First-principles data

Crystal  Space group  Theory  Mean atomic volume [A^3/atom]  experiment
Fe12O13  P-1, triclinic  r2SCAN+U  10.4  -
InCa3O  Pm-3m, cubic  r2SCAN  23.0  -
CsSmCdTe3  Cmcm  r2SCAN+rVV10  37.9  volume 37.87 Å³/atom (293 K, diffraction)
vacancy-ordered double perovskite SnCs2I6  -  r2SCAN+rVV10  43.5  volume 43.67 Å³/atom (293 K, diffraction)
NbBO4  I41/amd  r2SCAN+rVV10  8.8  volume 8.81 Å³/atom (diffraction)
Ti3Se4  P63/m, hexagonal  r2SCAN+D4  21.4  -
SnZr3O8  P-43m, cubic  r2SCAN  11.2  -
LaCu3FeHfTi2O12  P-1  r2SCAN+U  10.8  -